DFT results

MS2 run on orthorhombic gallium orthovanadate (space group Cmmm) finished: computed band gap = 0.81 eV
CHGNet 0.3.0 (machine-learned potential) run on α-silver gallate (space group R-3m), -0.8% strain applied along the [0001] axis finished: V/N = 12.5 Å3/atom [measured: unstrained AgGaO2 (Pna21): volume 13.59 Å³/atom (293 K, diffraction)]
SevenNet-0 (machine-learned potential) run on tetragonal Y2Ca2O4IBr (space group P4mm) (remark: without LO-TO splitting) finished: ω_max(Γ) = 503 cm^-1
B3PW91 run on orthorhombic TiAu2K2Se4 (space group C222) finished: photon energy at which the absorption coefficient reaches 10 μm⁻¹ = 2.860 eV, spectral reflectance at 589 nm = 21.66 %, refractive index at a wavelength of 589 nm = 2.741, 589 nm extinction coefficient = 0.000, refractive index at a wavelength of 193 nm = 2.063, 193 nm extinction coefficient = 1.226
HSE06 run on rhombohedral K5HBr4 (space group R-3m) finished: ΔHf = -1.57 eV per atom
PET-OMat-S (machine-learned potential) run on Pb3Y2MoO9 (space group P-3m1) finished: V/N = 15.4 Å3/atom
PET-MAD-S 1.6 (machine-learned potential) run on cubic GaAlIr2 (space group Fm-3m) finished: incompressibility = 209 GPa
r2SCAN+D3(BJ) run on monoclinic C4H4N8 (space group P2_1/c) finished: V/N = 10.2 Å3/atom [measured: volume 10.52 Å³/atom (293 K, diffraction)]
r2SCAN+D3(BJ) run on triclinic C8H6N2O2Te4 (space group P-1), -1.5% (010) biaxial strain finished: a-axis lattice constant = 4.179 Å, lattice parameter b = 6.889 Å, cell parameter along the c axis = 11.37 Å, density ρ = 3.558 g cm⁻³, mean distance to the closest neighbouring atom = 1.364 Å, shortest Te nearest-neighbour distance = 2.039 Å
PET-OMat-S (machine-learned potential) run on orthorhombic Ti3ZrSi2 (space group Fmm2) finished: wavenumber of the lowest-lying optical phonon at the Brillouin zone centre (negative if imaginary) = 150.9 cm^-1
r2SCAN+D3(BJ)-ATM run on orthorhombic C6H11AuCl2S3 (space group P2_12_12_1), +2% strain applied along the [001] axis finished: CBM effective mass = 2.50 mₑ
WC+SOC run on Pt (space group Im-3m) finished: density of states N(E) averaged over approximately EF ± 0.2 eV = 1.027 states/eV per atom, average vF = 5.752 10⁵ m/s
r2SCAN run on monoclinic CdLi2SiS2Se2 (space group Pm) finished: ΔHf = -1.05 eV per atom
SevenNet-l3i5 (machine-learned potential) run on orthorhombic Mn2LuB6 (space group Immm) (remark: without LO-TO splitting) finished: ω_max(Γ) = 962 cm^-1
PBEsol+SOC run on Lu2CuO4 (space group I4/mmm), on the lattice of La2CuO4 finished: density of states N(E) averaged over approximately EF ± 0.2 eV = 0.109 states/eV per atom
rev-vdW-DF2 run on hexagonal Re2PtSe2Te4 (space group P-6m2) finished: density of states N(E) averaged over approximately EF ± 0.2 eV = 0.881 states/eV per atom, spin polarization ratio near the Fermi energy = 5.77 %, maximum local spin moment = 0.285 Bohr magnetons